Computed values

Task: estimate the r²SCAN result for YBO<sub>3</sub> (space group R-3c, No. 167) (temperature: 300).
Answer: lattice thermal conductivity along the most conductive direction at room temperature (BTE, r2SCAN) 6.49 W/(m·K), average lattice thermal conductivity κ<sub>L</sub> at room temperature without isotope scattering (Boltzmann transport equation, r2SCAN) 6.57 W/(m·K), four-phonon scattering fraction for heat-carrying modes at room temperature from the Boltzmann transport equation with r2SCAN 8.1 %, cutoff MFP giving half of the total lattice thermal conductivity at room temperature by the BTE with the r2SCAN meta-GGA 16.5 nm, phononic thermal conductivity κ<sub>ph</sub> parallel to the crystallographic a axis at room temperature from the BTE at the r2SCAN level 6.49 W/(m·K) and lattice thermal conductivity along the b axis at room temperature (BTE, r2SCAN) 6.49 W/(m·K)

Q: What does r²SCAN give for cubic double perovskite TaAlSr<sub>2</sub>O<sub>6</sub> (temperature: 300)?
A: The lattice thermal conductivity along the most conductive direction at room temperature (BTE, r2SCAN) is 9.20 W/(m·K), the average lattice thermal conductivity κ<sub>L</sub> at room temperature without isotope scattering (Boltzmann transport equation, r2SCAN) is 9.22 W/(m·K), the four-phonon scattering fraction for heat-carrying modes at room temperature from the Boltzmann transport equation with r2SCAN is 15.7 %, the cutoff MFP giving half of the total lattice thermal conductivity at room temperature by the BTE with the r2SCAN meta-GGA is 6.9 nm, the phononic thermal conductivity κ<sub>ph</sub> parallel to the crystallographic a axis at room temperature from the BTE at the r2SCAN level is 9.20 W/(m·K) and the lattice thermal conductivity along the b axis at room temperature (BTE, r2SCAN) is 9.20 W/(m·K).

Task: estimate the r2SCAN+rVV10 result for GaInAg<sub>2</sub>Te<sub>4</sub> (space group I-42m, No. 121) (temperature: 300).
Answer: lattice thermal conductivity along the most conductive direction at room temperature (BTE, r2SCAN) 1.61 W/(m·K), average lattice thermal conductivity κ<sub>L</sub> at room temperature without isotope scattering (Boltzmann transport equation, r2SCAN) 1.45 W/(m·K), four-phonon scattering fraction for heat-carrying modes at room temperature from the Boltzmann transport equation with r2SCAN 33.1 %, cutoff MFP giving half of the total lattice thermal conductivity at room temperature by the BTE with the r2SCAN meta-GGA 16.3 nm, phononic thermal conductivity κ<sub>ph</sub> parallel to the crystallographic a axis at room temperature from the BTE at the r2SCAN level 1.61 W/(m·K) and lattice thermal conductivity along the b axis at room temperature (BTE, r2SCAN) 1.61 W/(m·K)

Q: What does r2SCAN+rVV10 give for SnAlAuTe<sub>4</sub> (space group I-4, No. 82) (temperature: 300)?
A: The lattice thermal conductivity along the most conductive direction at room temperature (BTE, r2SCAN) is 0.95 W/(m·K), the average lattice thermal conductivity κ<sub>L</sub> at room temperature without isotope scattering (Boltzmann transport equation, r2SCAN) is 0.92 W/(m·K), the four-phonon scattering fraction for heat-carrying modes at room temperature from the Boltzmann transport equation with r2SCAN is 21.8 %, the cutoff MFP giving half of the total lattice thermal conductivity at room temperature by the BTE with the r2SCAN meta-GGA is 39.7 nm, the phononic thermal conductivity κ<sub>ph</sub> parallel to the crystallographic a axis at room temperature from the BTE at the r2SCAN level is 0.95 W/(m·K) and the lattice thermal conductivity along the b axis at room temperature (BTE, r2SCAN) is 0.95 W/(m·K).

In experiments on ZnS (F-43m), the thermal conductivity is 27 W/(m K) (cubic, single crystal, undoped).
Q: What does r²SCAN give for zinc-blende ZnS (space group F-43m, No. 216) (temperature: 300, grain: 20)?
A: The lattice thermal conductivity along the most conductive direction at room temperature (BTE, r2SCAN) is 36.13 W/(m·K), the average lattice thermal conductivity κ<sub>L</sub> at room temperature without isotope scattering (Boltzmann transport equation, r2SCAN) is 40.72 W/(m·K), the four-phonon scattering fraction for heat-carrying modes at room temperature from the Boltzmann transport equation with r2SCAN is 18.0 %, the cutoff MFP giving half of the total lattice thermal conductivity at room temperature by the BTE with the r2SCAN meta-GGA is 291.4 nm, the phononic thermal conductivity κ<sub>ph</sub> parallel to the crystallographic a axis at room temperature from the BTE at the r2SCAN level is 36.13 W/(m·K) and the lattice thermal conductivity along the b axis at room temperature (BTE, r2SCAN) is 36.13 W/(m·K).

Task: estimate the r²SCAN result for chalcopyrite ZnSiP2 (space group I-42d) (temperature: 300, grain: 20).
Answer: lattice thermal conductivity along the most conductive direction at room temperature (BTE, r2SCAN) 27.97 W/(m·K), average lattice thermal conductivity κ<sub>L</sub> at room temperature without isotope scattering (Boltzmann transport equation, r2SCAN) 28.71 W/(m·K), four-phonon scattering fraction for heat-carrying modes at room temperature from the Boltzmann transport equation with r2SCAN 5.8 %, cutoff MFP giving half of the total lattice thermal conductivity at room temperature by the BTE with the r2SCAN meta-GGA 516.6 nm, phononic thermal conductivity κ<sub>ph</sub> parallel to the crystallographic a axis at room temperature from the BTE at the r2SCAN level 27.63 W/(m·K) and lattice thermal conductivity along the b axis at room temperature (BTE, r2SCAN) 27.63 W/(m·K)

Task: estimate the r²SCAN result for MoMg<sub>3</sub>O<sub>6</sub> (space group R3, No. 146).
Answer: lattice thermal conductivity along the most conductive direction at room temperature (BTE, r2SCAN) 6.74 W/(m·K) and ratio of lattice thermal conductivity to coefficient of linear thermal expansion at room temperature (r2SCAN) 0.68 MW/m

Q: What does r²SCAN give for AlS (space group P2/m, No. 10) (temperature: 300)?
A: The lattice thermal conductivity along the most conductive direction at room temperature (BTE, r2SCAN) is 20.08 W/(m·K), the average lattice thermal conductivity κ<sub>L</sub> at room temperature without isotope scattering (Boltzmann transport equation, r2SCAN) is 11.45 W/(m·K), the four-phonon scattering fraction for heat-carrying modes at room temperature from the Boltzmann transport equation with r2SCAN is 7.3 %, the cutoff MFP giving half of the total lattice thermal conductivity at room temperature by the BTE with the r2SCAN meta-GGA is 56.9 nm, the phononic thermal conductivity κ<sub>ph</sub> parallel to the crystallographic a axis at room temperature from the BTE at the r2SCAN level is 9.02 W/(m·K) and the lattice thermal conductivity along the b axis at room temperature (BTE, r2SCAN) is 20.08 W/(m·K).

Task: estimate the r2SCAN+rVV10 result for AlZnAsSe (space group R3m, No. 160) (temperature: 300).
Answer: lattice thermal conductivity along the most conductive direction at room temperature (BTE, r2SCAN) 20.44 W/(m·K), average lattice thermal conductivity κ<sub>L</sub> at room temperature without isotope scattering (Boltzmann transport equation, r2SCAN) 20.20 W/(m·K), four-phonon scattering fraction for heat-carrying modes at room temperature from the Boltzmann transport equation with r2SCAN 12.9 %, cutoff MFP giving half of the total lattice thermal conductivity at room temperature by the BTE with the r2SCAN meta-GGA 92.6 nm, phononic thermal conductivity κ<sub>ph</sub> parallel to the crystallographic a axis at room temperature from the BTE at the r2SCAN level 20.44 W/(m·K) and lattice thermal conductivity along the b axis at room temperature (BTE, r2SCAN) 20.44 W/(m·K)

Q: What does r2SCAN+rVV10 give for Cd<sub>3</sub>MgSb<sub>8</sub> (space group C222, No. 21) (temperature: 300)?
A: The lattice thermal conductivity along the most conductive direction at room temperature (BTE, r2SCAN) is 1.90 W/(m·K), the average lattice thermal conductivity κ<sub>L</sub> at room temperature without isotope scattering (Boltzmann transport equation, r2SCAN) is 1.46 W/(m·K), the four-phonon scattering fraction for heat-carrying modes at room temperature from the Boltzmann transport equation with r2SCAN is 14.0 %, the cutoff MFP giving half of the total lattice thermal conductivity at room temperature by the BTE with the r2SCAN meta-GGA is 55.2 nm, the phononic thermal conductivity κ<sub>ph</sub> parallel to the crystallographic a axis at room temperature from the BTE at the r2SCAN level is 1.15 W/(m·K) and the lattice thermal conductivity along the b axis at room temperature (BTE, r2SCAN) is 1.30 W/(m·K).

Task: estimate the r2SCAN+rVV10 result for Sc2O2Se (space group P-3m1) (temperature: 300).
Answer: lattice thermal conductivity along the most conductive direction at room temperature (BTE, r2SCAN) 14.39 W/(m·K), average lattice thermal conductivity κ<sub>L</sub> at room temperature without isotope scattering (Boltzmann transport equation, r2SCAN) 14.09 W/(m·K), four-phonon scattering fraction for heat-carrying modes at room temperature from the Boltzmann transport equation with r2SCAN 4.3 %, cutoff MFP giving half of the total lattice thermal conductivity at room temperature by the BTE with the r2SCAN meta-GGA 31.2 nm, phononic thermal conductivity κ<sub>ph</sub> parallel to the crystallographic a axis at room temperature from the BTE at the r2SCAN level 14.39 W/(m·K) and lattice thermal conductivity along the b axis at room temperature (BTE, r2SCAN) 14.39 W/(m·K)

Q: What does r²SCAN give for CaB<sub>2</sub>C<sub>2</sub> (space group I4/mcm, No. 140) (temperature: 300)?
A: The lattice thermal conductivity along the most conductive direction at room temperature (BTE, r2SCAN) is 44.65 W/(m·K), the average lattice thermal conductivity κ<sub>L</sub> at room temperature without isotope scattering (Boltzmann transport equation, r2SCAN) is 38.97 W/(m·K), the four-phonon scattering fraction for heat-carrying modes at room temperature from the Boltzmann transport equation with r2SCAN is 8.0 %, the cutoff MFP giving half of the total lattice thermal conductivity at room temperature by the BTE with the r2SCAN meta-GGA is 27.7 nm, the phononic thermal conductivity κ<sub>ph</sub> parallel to the crystallographic a axis at room temperature from the BTE at the r2SCAN level is 44.65 W/(m·K) and the lattice thermal conductivity along the b axis at room temperature (BTE, r2SCAN) is 44.65 W/(m·K).

Q: What does r2SCAN+rVV10 give for SnBa<sub>2</sub> (space group Fm-3m, No. 225) (temperature: 300)?
A: The lattice thermal conductivity along the most conductive direction at room temperature (BTE, r2SCAN) is 2.60 W/(m·K), the average lattice thermal conductivity κ<sub>L</sub> at room temperature without isotope scattering (Boltzmann transport equation, r2SCAN) is 2.63 W/(m·K), the four-phonon scattering fraction for heat-carrying modes at room temperature from the Boltzmann transport equation with r2SCAN is 10.2 %, the cutoff MFP giving half of the total lattice thermal conductivity at room temperature by the BTE with the r2SCAN meta-GGA is 26.1 nm, the phononic thermal conductivity κ<sub>ph</sub> parallel to the crystallographic a axis at room temperature from the BTE at the r2SCAN level is 2.60 W/(m·K) and the lattice thermal conductivity along the b axis at room temperature (BTE, r2SCAN) is 2.60 W/(m·K).

Q: What does r²SCAN give for Sc4Zr3O12 (space group R3) (temperature: 300)?
A: The lattice thermal conductivity along the most conductive direction at room temperature (BTE, r2SCAN) is 4.26 W/(m·K), the average lattice thermal conductivity κ<sub>L</sub> at room temperature without isotope scattering (Boltzmann transport equation, r2SCAN) is 3.65 W/(m·K), the four-phonon scattering fraction for heat-carrying modes at room temperature from the Boltzmann transport equation with r2SCAN is 13.3 %, the cutoff MFP giving half of the total lattice thermal conductivity at room temperature by the BTE with the r2SCAN meta-GGA is 36.5 nm, the phononic thermal conductivity κ<sub>ph</sub> parallel to the crystallographic a axis at room temperature from the BTE at the r2SCAN level is 3.33 W/(m·K) and the lattice thermal conductivity along the b axis at room temperature (BTE, r2SCAN) is 3.33 W/(m·K).

Q: What does r2SCAN+rVV10 give for WAlSiON<sub>3</sub> (space group P3m1, No. 156) (temperature: 300)?
A: The lattice thermal conductivity along the most conductive direction at room temperature (BTE, r2SCAN) is 228.85 W/(m·K), the average lattice thermal conductivity κ<sub>L</sub> at room temperature without isotope scattering (Boltzmann transport equation, r2SCAN) is 164.42 W/(m·K), the four-phonon scattering fraction for heat-carrying modes at room temperature from the Boltzmann transport equation with r2SCAN is 1.3 %, the cutoff MFP giving half of the total lattice thermal conductivity at room temperature by the BTE with the r2SCAN meta-GGA is 177.3 nm, the phononic thermal conductivity κ<sub>ph</sub> parallel to the crystallographic a axis at room temperature from the BTE at the r2SCAN level is 228.85 W/(m·K) and the lattice thermal conductivity along the b axis at room temperature (BTE, r2SCAN) is 228.85 W/(m·K).

Q: What does r2SCAN+rVV10 give for CdMgSb<sub>4</sub> (space group F222, No. 22) (temperature: 300)?
A: The lattice thermal conductivity along the most conductive direction at room temperature (BTE, r2SCAN) is 2.93 W/(m·K), the average lattice thermal conductivity κ<sub>L</sub> at room temperature without isotope scattering (Boltzmann transport equation, r2SCAN) is 2.36 W/(m·K), the four-phonon scattering fraction for heat-carrying modes at room temperature from the Boltzmann transport equation with r2SCAN is 14.0 %, the cutoff MFP giving half of the total lattice thermal conductivity at room temperature by the BTE with the r2SCAN meta-GGA is 46.0 nm, the phononic thermal conductivity κ<sub>ph</sub> parallel to the crystallographic a axis at room temperature from the BTE at the r2SCAN level is 2.43 W/(m·K) and the lattice thermal conductivity along the b axis at room temperature (BTE, r2SCAN) is 1.67 W/(m·K).

When Ga2MgO4 (Fd-3m) is measured, the thermal conductivity is 16.26 W/(m K) (spinel, single crystal, 298 K).
Task: estimate the r²SCAN result for spinel Ga<sub>2</sub>MgO<sub>4</sub> (temperature: 300).
Answer: lattice thermal conductivity along the most conductive direction at room temperature (BTE, r2SCAN) 22.45 W/(m·K), average lattice thermal conductivity κ<sub>L</sub> at room temperature without isotope scattering (Boltzmann transport equation, r2SCAN) 22.70 W/(m·K), four-phonon scattering fraction for heat-carrying modes at room temperature from the Boltzmann transport equation with r2SCAN 3.1 %, cutoff MFP giving half of the total lattice thermal conductivity at room temperature by the BTE with the r2SCAN meta-GGA 147.9 nm, phononic thermal conductivity κ<sub>ph</sub> parallel to the crystallographic a axis at room temperature from the BTE at the r2SCAN level 22.45 W/(m·K) and lattice thermal conductivity along the b axis at room temperature (BTE, r2SCAN) 22.45 W/(m·K)

Experiment gives MoS2 (P63/mmc) a thermal conductivity of 50 W/(m K) (in the basal plane, bulk).
Task: estimate the r2SCAN+D4 result for 2H-MoS<sub>2</sub> (temperature: 300).
Answer: lattice thermal conductivity along the most conductive direction at room temperature (BTE, r2SCAN) 100.66 W/(m·K), average lattice thermal conductivity κ<sub>L</sub> at room temperature without isotope scattering (Boltzmann transport equation, r2SCAN) 81.59 W/(m·K), four-phonon scattering fraction for heat-carrying modes at room temperature from the Boltzmann transport equation with r2SCAN 1.8 %, cutoff MFP giving half of the total lattice thermal conductivity at room temperature by the BTE with the r2SCAN meta-GGA 157.5 nm, phononic thermal conductivity κ<sub>ph</sub> parallel to the crystallographic a axis at room temperature from the BTE at the r2SCAN level 100.66 W/(m·K) and lattice thermal conductivity along the b axis at room temperature (BTE, r2SCAN) 100.66 W/(m·K)

Task: estimate the r²SCAN result for TaCu<sub>3</sub>Te<sub>4</sub> (space group P-43m, No. 215) (temperature: 300).
Answer: lattice thermal conductivity along the most conductive direction at room temperature (BTE, r2SCAN) 4.43 W/(m·K), average lattice thermal conductivity κ<sub>L</sub> at room temperature without isotope scattering (Boltzmann transport equation, r2SCAN) 4.49 W/(m·K), four-phonon scattering fraction for heat-carrying modes at room temperature from the Boltzmann transport equation with r2SCAN 8.1 %, cutoff MFP giving half of the total lattice thermal conductivity at room temperature by the BTE with the r2SCAN meta-GGA 70.4 nm, phononic thermal conductivity κ<sub>ph</sub> parallel to the crystallographic a axis at room temperature from the BTE at the r2SCAN level 4.43 W/(m·K) and lattice thermal conductivity along the b axis at room temperature (BTE, r2SCAN) 4.43 W/(m·K)

Q: What does r²SCAN give for Ru2ZnIn4Sn (space group P42/m) (temperature: 300)?
A: The lattice thermal conductivity along the most conductive direction at room temperature (BTE, r2SCAN) is 3.68 W/(m·K), the average lattice thermal conductivity κ<sub>L</sub> at room temperature without isotope scattering (Boltzmann transport equation, r2SCAN) is 3.53 W/(m·K), the four-phonon scattering fraction for heat-carrying modes at room temperature from the Boltzmann transport equation with r2SCAN is 5.8 %, the cutoff MFP giving half of the total lattice thermal conductivity at room temperature by the BTE with the r2SCAN meta-GGA is 59.5 nm, the phononic thermal conductivity κ<sub>ph</sub> parallel to the crystallographic a axis at room temperature from the BTE at the r2SCAN level is 3.68 W/(m·K) and the lattice thermal conductivity along the b axis at room temperature (BTE, r2SCAN) is 3.68 W/(m·K).

Q: What does r²SCAN give for Bi<sub>4</sub>Y<sub>2</sub>O<sub>8</sub>Te (space group P4/mmm, No. 123) (temperature: 300)?
A: The lattice thermal conductivity along the most conductive direction at room temperature (BTE, r2SCAN) is 4.14 W/(m·K), the average lattice thermal conductivity κ<sub>L</sub> at room temperature without isotope scattering (Boltzmann transport equation, r2SCAN) is 3.02 W/(m·K), the four-phonon scattering fraction for heat-carrying modes at room temperature from the Boltzmann transport equation with r2SCAN is 10.5 %, the cutoff MFP giving half of the total lattice thermal conductivity at room temperature by the BTE with the r2SCAN meta-GGA is 8.1 nm, the phononic thermal conductivity κ<sub>ph</sub> parallel to the crystallographic a axis at room temperature from the BTE at the r2SCAN level is 4.14 W/(m·K) and the lattice thermal conductivity along the b axis at room temperature (BTE, r2SCAN) is 4.14 W/(m·K).

As measured, HfSiO4 (I41/amd) has a thermal conductivity of 11 W/(m K) (polycrystal, 295 K).
Task: estimate the r²SCAN result for zircon-type HfSiO<sub>4</sub> (temperature: 300).
Answer: lattice thermal conductivity along the most conductive direction at room temperature (BTE, r2SCAN) 22.22 W/(m·K), average lattice thermal conductivity κ<sub>L</sub> at room temperature without isotope scattering (Boltzmann transport equation, r2SCAN) 20.45 W/(m·K), four-phonon scattering fraction for heat-carrying modes at room temperature from the Boltzmann transport equation with r2SCAN 3.2 %, cutoff MFP giving half of the total lattice thermal conductivity at room temperature by the BTE with the r2SCAN meta-GGA 88.7 nm, phononic thermal conductivity κ<sub>ph</sub> parallel to the crystallographic a axis at room temperature from the BTE at the r2SCAN level 19.36 W/(m·K) and lattice thermal conductivity along the b axis at room temperature (BTE, r2SCAN) 19.36 W/(m·K)

Q: What does r²SCAN give for Co<sub>2</sub>CaSrN<sub>2</sub> (space group P4/mmm, No. 123) (temperature: 300) (remark: without scattering by spins)?
A: The lattice thermal conductivity along the most conductive direction at room temperature (BTE, r2SCAN) is 64.16 W/(m·K), the average lattice thermal conductivity κ<sub>L</sub> at room temperature without isotope scattering (Boltzmann transport equation, r2SCAN) is 27.56 W/(m·K), the phononic thermal conductivity κ<sub>ph</sub> parallel to the crystallographic a axis at room temperature from the BTE at the r2SCAN level is 8.09 W/(m·K), the lattice thermal conductivity along the b axis at room temperature (BTE, r2SCAN) is 8.09 W/(m·K) and the lattice thermal conductivity along the c axis at room temperature (BTE, r2SCAN) is 64.16 W/(m·K).

Q: What does r²SCAN give for Al4O2(BO4)(BO3) (space group Cmc21) (temperature: 300)?
A: The lattice thermal conductivity along the most conductive direction at room temperature (BTE, r2SCAN) is 18.63 W/(m·K), the average lattice thermal conductivity κ<sub>L</sub> at room temperature without isotope scattering (Boltzmann transport equation, r2SCAN) is 12.86 W/(m·K), the four-phonon scattering fraction for heat-carrying modes at room temperature from the Boltzmann transport equation with r2SCAN is 10.3 %, the cutoff MFP giving half of the total lattice thermal conductivity at room temperature by the BTE with the r2SCAN meta-GGA is 54.6 nm, the phononic thermal conductivity κ<sub>ph</sub> parallel to the crystallographic a axis at room temperature from the BTE at the r2SCAN level is 18.63 W/(m·K) and the lattice thermal conductivity along the b axis at room temperature (BTE, r2SCAN) is 9.46 W/(m·K).